Simulation summary

We ran r²SCAN on Ni₇Co in R-3m and found that its magnetic moment is 0.79 μB per atom.
When tantalum(V) oxide in Pmmn is calculated with WC, the computed smallest direct gap is 2.669 eV. Experimentally, Ta2O5 (Amm2) has a band gap of 4.0 eV (powder, diffuse reflectance).
We ran r²SCAN on Ti4Rh4Bi3As in P-43m and found that its reciprocal of the direction-averaged inverse hole effective mass is 0.556 m_e and its median energy of optical transitions is 2.793 eV.
When WPd₃ in Pm-3n (using the WNi₃ cell parameters) is calculated with r²SCAN, the K0 is 714 GPa.
We ran r²SCAN on MgMnSi in P4/nmm and found that its mean atomic volume is 15.8 Å³/atom.
We ran MACE-MPA-0 (machine-learned potential) on Zr₅Cu₃ in P4/mmm and found that its formation energy from the elements is -0.13 eV atom⁻¹.
We ran GGA-PBEsol on PbGa2Te4 in Cccm and found that its electron band mass is 0.14 m_e.
We ran r²SCAN on MgLi₂GeS₄ in I-42m and found that its mean atomic volume is 20.7 Å³/atom.